cubic barium fluoride was studied in HSE06+D3, where its average volume per atom equals 19.4 Å^3/atom. Experimentally, it has a volume of 19.86 Å³/atom (diffraction).

2H-SnS2 (space group P-3m1) was studied in B3LYP (remark: it relaxed far from the starting structure), where its average volume per atom equals 35.7 Å^3/atom.

iron orthosilicate (Fe2SiO4) (space group Pnma) was studied in hybrid DFT (HSE06), where its average volume per atom equals 11.0 Å^3/atom. In the lab, it shows a volume of 10.97 Å³/atom (293 K, diffraction).

Tl2TeBr6 (space group P4/mnc) was studied in PBE0, where its average volume per atom equals 35.3 Å^3/atom. Experiment gives it a volume of 33.10 Å³/atom (diffraction).